We ran GGA-PBE on 4H-SiC (space group P6₃mc) ((0001) plane strained biaxially by +2.4%) and found that its energy relative to the unstrained structure is 20.58 meV atom⁻¹ and its mean biaxial stress (tension positive) is 12.56 GPa. We ran r²SCAN on NiAs-type CrTe (uniaxial strain ε = -1% along [11-20]) and found that its density of states N(E) averaged over approximately EF ± 0.2 eV is 0.364 states/eV per atom, its average Fermi velocity is 4.139 10⁵ m/s, its spin polarization near the Fermi level is 99.82 %, its maximum spin magnetic moment on a single atom is 3.850 Bohr magnetons, its energy relative to the unstrained structure is 0.312 meV atom⁻¹ and its tension-positive uniaxial stress is -0.448 GPa. In the lab, unstrained CrTe (NiAs type, P63/mmc) shows an ordered moment of 2.45 μB (for Cr). When LiSrTiH₆ (space group F-43m) (uniaxial strain ε = -2% along [111]) is calculated with AM05, the total magnetic moment per atom is 0.11 μ_B/atom. When Ag₂MnGeSe₄ (space group I-42m) (keeping the Ag₂MnGeTe₄ lattice) is calculated with GGA-PBE, the calculated band gap is 0.00 eV. We ran GGA-PBE on B2 HfCo (space group Pm-3m) and found that its total magnetic moment per atom is 0.48 μ_B/atom. When Al₂PAs (space group P-4m2) is calculated with PET-OMat-S (machine-learned potential), the ΔEf is -0.55 eV/atom. We ran MACE-MPA-0 (machine-learned potential) on PbTiO₃ (space group P4/mbm) and found that its ΔEf is -2.43 eV/atom. Experiment gives PbTiO3 (P4mm) a formation enthalpy of -2.468 eV/atom (single crystal, 298 K, Knudsen effusion mass spectrometry with DSC heat capacities). When Si2CGe (space group R3m) (+1.5% biaxial strain in the (0001) plane) is calculated with GGA-PBE, the density of states N(E) averaged over approximately EF ± 0.2 eV is 0.075 states/eV per atom, the energy relative to the unstrained structure is 4.280 meV atom⁻¹ and the mean biaxial stress (tension positive) is 3.074 GPa. When MnO (space group I-4m2) is calculated with GGA-PBEsol, the maximum spin magnetic moment on a single atom is 3.996 Bohr magnetons. In experiments on MnO (Fm-3m), the ordered moment is 5 μB (for Mn, neutron diffraction). We ran GGA-PBE on GaBP₂ (space group P-4m2) ((001) plane strained biaxially by -2%) (remark: doubtful: the gap is so narrow that the bands may be crossed or inverted) and found that its calculated smallest direct gap is 0.752 eV. We ran r²SCAN on SnGeSeTe (space group P4mm) (remark: doubtful: the gap is so narrow that the bands may be inverted) and found that its electron effective mass is 0.14 m_e. We ran WC on body-centered cubic Mo and found that its bulk elastic modulus is 278 GPa. Measurements on Mo (Im-3m) find a bulk modulus of 272.5 GPa (298 K, isothermal). When TaMo2 (space group Fmmm) is calculated with GGA-PBEsol, the mean atomic volume is 16.0 A^3/atom. We ran GGA-PBE on Sn₃N₄ (space group I-43d) (remark: doubtful) and found that its harmonic mean of the directional hole effective masses is 2.441 m_e. We ran r²SCAN on LaScAl₂O₆ (space group Imm2) and found that its mass density is 5.398 g/cm3, its mean nearest-neighbour distance is 1.961 Å, its lattice parameter a is 5.300 Å, its cell length b is 7.414 Å, its c-axis length is 5.227 Å and its mean Sc-site bond distance (CN = 5) is 2.177 Å. When CdMn₅Se₆ (space group C2/m) is calculated with MACE-MPA-0 (machine-learned potential) (remark: not the ground state), the mean atomic volume is 21.0 A^3/atom.